Simulation summary

Formula, Space group, Case, Theory, Remark, Result, measured
Fe2NiPd, C2/m, -, HSE06, -, net magnetic moment 1.85 μB per atom, -
Ni2In-type MnCoGe, -, -, r2SCAN, -, lowest optical phonon at the zone centre (negative if imaginary) -72.90 cm⁻¹, -
Ta4GaSi, I422, -, PBEsol, -, resistivity at 300 K 39.4 μΩ cm, -
Nb4CuAgAl6, C2/m, -, SOGGA, -, calculated band gap 0.00 eV, -
CaMgAgGa, F-43m, -, HSE06, -, calculated band gap 0.00 eV, -
Pd7Te, Fm-3m, -, optB88-vdW, -, volume 16.1 Å³ per atom, -
A15 V3Pd, -, -, r2SCAN, -, density of states within about 0.4 eV of the Fermi level 1.261 states/eV per atom; shear modulus (Hill average) 88.80 GPa; Young's modulus (Hill average) 233.9 GPa; elastic constant C11 384.7 GPa; elastic constant C12 126.9 GPa; elastic constant C44 68.94 GPa, -
In4GaP4As, I-4m2, -, GFN1-xTB (tight binding), -, shear modulus (Hill average) 24.61 GPa; Young's modulus (Hill average) 65.73 GPa; elastic constant C11 104.7 GPa; elastic constant C12 38.86 GPa; elastic constant C13 55.36 GPa; elastic constant C33 91.34 GPa, -
In2Bi2Se5, P-3m1, -, r2SCAN+D3(BJ), -, volume 27.1 Å³ per atom, -
MnSiO3, R-3, (0001) in-plane biaxial strain of +1.6%, HSE06, -, lowest optical phonon at the zone centre (negative if imaginary) 168.8 cm⁻¹, -
Be2CuAlTe4, I-42m, -, HSE06, -, lowest optical phonon at the zone centre (negative if imaginary) 78.37 cm⁻¹, -
TeSeO4, Pmc21, -, SevenNet-0+D3(BJ) (machine-learned potential), doubtful: it relaxed to a cell whose proportions differ from the given one's by over 8%, highest zone-centre vibration of the computed cell 823.0 cm⁻¹; energy of mixing from SeO2 and TeO2 in the Pmc21 structure -3.206 meV/atom, -
YCd2SbO6, R3, -, SevenNet-0 (machine-learned potential), -, elastic constant C44 63.39 GPa; Poisson's ratio (Hill average) 0.321; longitudinal speed of sound in a polycrystal 5.869 km/s; transverse speed of sound in a polycrystal 3.011 km/s; elastic Debye temperature 419.7 K, -
SrCuAgGeS3Se, P1, at 4 GPa, PET-OMAD-S (machine-learned potential), -, lowest optical phonon at the zone centre (negative if imaginary) 50.47 cm⁻¹, -
antiperovskite Ca3SnO, Pm-3m, -, PET-OMat-S+D3(BJ) (machine-learned potential), -, volume 21.9 Å³ per atom, volume = 22.59 Å³/atom (diffraction)
ScZn2Sb, I4/mmm, -, mBEEF, -, formation energy -0.30 eV per atom, -
MoTi4C5, I4/m, -, PET-OMAD-S (machine-learned potential), -, shear modulus (Hill average) 160.6 GPa; Young's modulus (Hill average) 402.2 GPa; elastic constant C11 524.0 GPa; elastic constant C12 157.0 GPa; elastic constant C13 126.9 GPa; elastic constant C33 566.1 GPa, -
NiPTe, P3m1, -, HSE06, -, calculated band gap 0.00 eV, -
CsRb2KI4, Cmmm, -, r2SCAN, -, hole mass (harmonic mean over directions) 1.232 m_e; highest zone-centre vibration of the computed cell 104.4 cm⁻¹; energy of mixing from Rb3KI4 and Cs3KI4 in the Cmmm structure -1.162 meV/atom, -
AsPTe3, P2/m, -, HLE16, -, calculated band gap 0.28 eV, -
NbVMo2, P4/mmm, -, HSE06, -, volume 15.3 Å³ per atom, -
CsAgO2, C2/c, in the RbAgO2 lattice, AM05, -, calculated band gap 1.21 eV, -
Ba3Bi4O9, R32, -, GAM, -, calculated band gap 1.79 eV, -
Ag2AuTlTiSe4, P-42m, -, r2SCAN, -, lowest optical phonon at the zone centre (negative if imaginary) 19.05 cm⁻¹, -
Ti4CN3, Amm2, -, PBEsol, -, density of states within about 0.2 eV of the Fermi level 0.838 states/eV per atom; spin polarisation near the Fermi level 17.68 %; shear modulus (Hill average) 126.4 GPa; Young's modulus (Hill average) 326.7 GPa; largest spin moment on one atom 0.115 μB; Poisson's ratio (Hill average) 0.292, -
ZrPdLi, Fmm2, -, r2SCAN, -, density of states within about 0.4 eV of the Fermi level 0.633 states/eV per atom; highest zone-centre vibration of the computed cell 470.4 cm⁻¹, -
MgCdO2, I-42d, at a pressure of 12 GPa, LDA, -, calculated smallest direct gap 1.421 eV, -
Sr2TiSnO6, I4/m, -, r2SCAN, -, volume 12.6 Å³ per atom, -
MgZnGe2O6, R3, -, PBEsol, -, mean electron effective mass 0.28 electron masses, -
TaNb, Fd-3m, -, r2SCAN, -, resistivity at 300 K 16.7 μΩ cm, "Nb0.5Ta0.5 (alloy, Im-3m): resistivity = 16.66 μΩ cm (300 K, drawn wire)"
Ba2LaZrO6, C2/m, -0.8% uniaxial strain along [010], MACE-MPA-0 (machine-learned potential), without LO-TO splitting, highest zone-center phonon frequency 628 cm⁻¹, -
LaY2NC2, P-3m1, (0001) in-plane biaxial strain of -1%, LDA, -, "density of states within about 0.2 eV of the Fermi level 1.119 states/eV per atom; energy relative to the unstrained cell 2.679 meV/atom; mean in-plane stress, positive in tension -2.521 GPa", -